Compound	Space group	Case	Functional	Mean atomic volume [Å³ per atom]	observed
6H-ZnSe	P63mc	started as P63mc	Stillinger-Weber (force field)	22.8	ZnSe (F-43m): volume = 22.76 Å³/atom (diffraction)
α-quartz SiO2	P3221	at 1.5 GPa	non-SCC DFTB (tight binding)	11.7	SiO2 (P3121) at ambient pressure: volume = 12.62 Å³/atom (diffraction)
Ru3Ir	Pmm2	-	MACE-MPA-0 (machine-learned potential)	14.0	-
Ba3DyFeS6	R-3c	-	PBE	25.1	-
LuTaO4	P21	-	SevenNet-0+D3(BJ) (machine-learned potential)	11.5	LuTaO4 (P2/c): volume = 11.92 Å³/atom (diffraction)
In2CuSn	P4/mmm	-	PBE	22.3	-
L10 NiFe	-	+1% (001) biaxial strain	PBEsol	10.9	unstrained NiFe (P4/mmm): volume = 11.49 Å³/atom (diffraction)
Pb2ZrGeN4	Cm	-1% (100) biaxial strain	PET-MAD-S 1.6 (machine-learned potential)	16.3	-
cubic CaTiO3	Pm-3m	at 1.5 GPa	LDA	11.0	CaTiO3 (Pnma) at ambient pressure: volume = 11.18 Å³/atom (diffraction)
InAu2N	P4/mmm	-	LDA	21.5	-
zinc-blende SiGe	F-43m	-	PBE	21.9	-
Zr4PtZn	C2/m	-	PBEsol	19.6	-
Ca3Cd	Fm-3m	-	PBE	33.3	-
Ag2CdMnCl6	R3	-	PBEsol	22.3	-
hexagonal close-packed Re	-	under 2.5 GPa pressure	r2SCAN	14.6	Re (P63/mmc) at ambient pressure: volume = 14.71 Å³/atom (diffraction)
paraelectric SbSI	Pnma	+1.2% uniaxial strain along [010]	r2SCAN+rVV10	30.3	unstrained SbSI (Pnma): volume = 29.49 Å³/atom (diffraction)
WSSe	Cm	+0.8% (100) biaxial strain	GFN1-xTB (tight binding)	18.1	-
Ho4Co13B4	Cmmm	-	PBE	13.3	-
InGaAsSb	Cm	+1% (010) biaxial strain	PBE	30.2	-
Ba2AlVSe6	P4/mmm	-	PBE	25.7	-
CO2	P6222	-	PBE	8.3	CO2 (Pa-3): volume = 14.82 Å³/atom (150 K, diffraction)
Cs2Sc2SO3	R-3m	-	PBE	27.6	-
Cu4OS	P-43m	+1% axial strain in the [111] direction	PBE+D3(BJ)	16.1	-
CuPt-ordered InGaAs2	-	-	PET-OMat-S (machine-learned potential)	26.8	-
CuAgBr2	P-4m2	-	GFN1-xTB (tight binding)	27.8	-
LuNi2B2C	I4/mmm	under 4 GPa pressure	MACE-MPA-0 (machine-learned potential)	10.3	-
CdZn2S2Se	P3m1	+1.2% biaxial strain in the (0001) plane	Stillinger-Weber (force field)	22.6	-
Ge2SnSiO8	Immm	-2.4% (010) biaxial strain	PBEsol	9.4	-
Al2AsSb	P3m1	-	SCAN	25.9	-
Sc2GaN3	Immm	under 20 GPa pressure	r2SCAN	10.0	-
MgZnO2	R-3m	-0.75% uniaxial strain along [0001]	rigid-ion Morse (force field)	9.2	-
SnGeC14	P-4m2	-	GFN1-xTB (tight binding)	7.3	-